First-principles data

With HSE, we obtain for the (001) surface of Ti3CuAl2 (P2/m) (6.8 Å film) (remark: doubtful: it includes the strain energy of another functional's geometry) a surface energy σ of 1.92 J/m^2. Calculations on B2 ruthenium monoaluminide (#221) with r²SCAN yield a mean density of states in a window of roughly ±0.4 eV centred on EF of 0.729 states/eV per atom. Calculations on neutral Cu at an interstitial site (Cu_i) in BaSr2CrF8 (#2) (periodic cell with 36 atoms) with r2SCAN+rVV10 yield a M_tot per cell of 11 Bohr magnetons and a largest single-site spin moment (m_max) of 3.249 Bohr magnetons. With r²SCAN, we obtain for the (001) surface of LaPtGe2 (Cmcm) (4.4 Å film) a mean distance to the closest neighbouring atom of 2.658 Å, a film thickness measured between the outermost atomic centers of 2.486 Å and a shortest interatomic distance of 2.478 Å. Calculations on HfCo4Al3 (#123) with GGA-PBEsol yield a mean density of states in a window of roughly ±0.4 eV centred on EF of 0.589 states/eV per atom, an electron spin polarization in an energy window around EF of 11.85 % and a largest single-site spin moment (m_max) of 0.205 Bohr magnetons. Calculations on LiMgCl2Br(010) (#11) (11.3 Å thick layer) with HSE yield a calculated direct band gap of 5.944 eV. Calculations on alpha-dimagnesium tricarbide(100) (15.8 Å thick layer) with HSE12s yield a conduction band minimum below the vacuum level of 3.11 eV. With optB88-vdW, we obtain for a neutral vacancy on the Ca sublattice (V_Ca) in Ca2Al2Se5 (#164) (periodic cell with 36 atoms) (remark: doubtful) a M_tot per cell of 0.208 Bohr magnetons and a largest single-site spin moment (m_max) of 0.116 Bohr magnetons. With r²SCAN, we obtain for a neutral vacancy on the F sublattice (V_F) (8-fold site) in CsLaPbF6 (#143) (periodic cell with 27 atoms) a calculated largest gap near EF of 3.708 eV and a calculated energy gap between occupied and unoccupied states of 0.953 eV. Calculations on RhPt2Al4(0001) (#166) (13.7 Å thick layer) with r²SCAN yield a surface energy σ of 1.55 J/m^2. With HSE, we obtain for the (100) surface of Hf8Si (I4/mmm) (9.3 Å film) (remark: doubtful: it includes the strain energy of another functional's geometry) a surface energy σ of 1.97 J/m^2. Calculations on the (10-10) surface of ZrNiAuAl (P-3m1) (11.0 Å film) with r2SCAN+SOC yield an electron work function of 3.82 eV. With r²SCAN, we obtain for substitutional H on the O site (H_O) (site 7 of 8) in SrZrP2O8 (#2) (1 out of 32) a calculated largest gap near EF of 4.046 eV and a calculated energy gap between occupied and unoccupied states of 0.815 eV. Calculations on ordered Mg0.5Zn0.5Te(010) (#33) (17.7 Å thick layer) with HISS yield a calculated direct band gap of 3.352 eV. With GGA-PBEsol, we obtain for ZrAgAl (#194) a V/N of 18.1 Å³ per atom. Calculations on substitutional C on the O site (C_O) (site 1 of 2) in scandium orthoaluminate perovskite (#62) (8.33% C substitution) with mBEEF yield a M_tot per cell of 2 Bohr magnetons and a largest single-site spin moment (m_max) of 0.754 Bohr magnetons. Calculations on ordered BeHg4Se3Te1.5S0.5 (#5) with GGA-PBEsol yield an energy relative to the composition-weighted average of BeHg4Se3Te2 and BeHg4Se3S2 in their Imm2 forms of 8.409 meV/atom. With r²SCAN, we obtain for Ge substituting for O in rock-salt CaO (Fm-3m) (1 in 27) a calculated largest gap near EF of 1.471 eV and a calculated energy gap between occupied and unoccupied states of 0.000 eV. When undoped CaO (rock-salt, Fm-3m) is measured, the band gap is 7.09 eV. With vdW-DF, we obtain for substitutional Sc on the Sr site (Sc_Sr) (4-fold site) in ordered Sr4.5Ca0.5Si3 (#12) (1 out of 18) a mean density of states in a window of roughly ±0.4 eV centred on EF of 0.379 states/eV per atom. With r²SCAN, we obtain for CaMoO3 (Pnma) an a of 5.584 Å, a lattice parameter b of 7.753 Å and a cell length c of 5.421 Å. Experimentally, CaMoO3 (Pnma) has a = 5.582, b = 7.78, c = 5.451 Å (diffraction, on the paper's own axes). With r²SCAN, we obtain for MgSc5Ir4(110) (#123) (8.9 Å thick layer) a mean distance to the closest neighbouring atom of 2.714 Å, a film thickness measured between the outermost atomic centers of 7.040 Å and a shortest interatomic distance of 2.603 Å. With rev-vdW-DF2, we obtain for ZrPdSn(010) (#62) (4.5 Å thick layer) a mean density of states in a window of roughly ±0.2 eV centred on EF of 0.810 states/eV per atom. With rev-vdW-DF2, we obtain for a (001) slab of PbCl2 (lead dichloride) (thickness: approx. 9 Å) an ionization potential of 6.92 eV. Calculations on a neutral vacancy on the Pb sublattice (V_Pb) in Pb2CdSe2Te (#164) (24-atom simulation cell, with respect to the elemental phases) with r²SCAN yield a defect formation enthalpy ΔHf of 2.22 eV.